Calculated properties

1. CuZnPtO4 in Imma: HSE06 theoretical energy band gap 2.87 eV
2. monoclinic K3Ba2UTe6 in C2/m: HSE06 theoretical energy band gap 1.38 eV
3. Sc5BS4 in I4/m: r²SCAN theoretical energy band gap 0.00 eV
4. orthorhombic Ni2Cu3Zn3 in Pmmm: r²SCAN theoretical energy band gap 0.00 eV
5. LuOs2 in P63/mmc: r²SCAN theoretical energy band gap 0.00 eV [experiment: band gap = 0 eV (a metal, no gap)]
6. monoclinic Ba3ScAs3 in P21/c: r2SCAN+rVV10 theoretical energy band gap 1.55 eV
7. triclinic Tl2CuI2F2 in P-1: r2SCAN+rVV10 theoretical energy band gap 0.60 eV
8. LiHgCdF6 in P312: HSE06 theoretical energy band gap 0.56 eV
9. tetragonal TaNbPdAu in P4mm: r²SCAN theoretical energy band gap 0.00 eV
10. trigonal RbAgSeCl6 in P312: HSE06 theoretical energy band gap 3.26 eV
11. trigonal Ti3SeCl7 in P3: HSE06 theoretical energy band gap 2.40 eV
12. orthorhombic SrCrN3 in Cmcm: HSE06 theoretical energy band gap 0.00 eV
13. Na2Si3O7 in P21/c: r²SCAN theoretical energy band gap 5.04 eV
14. KFeNbTe3 in P21/m: HSE06 theoretical energy band gap 0.23 eV
15. monoclinic Na2SrCeTe4 in P2/m: HSE06 theoretical energy band gap 1.13 eV
16. rhombohedral HfSnS2 in R-3m: HSE06 theoretical energy band gap 0.00 eV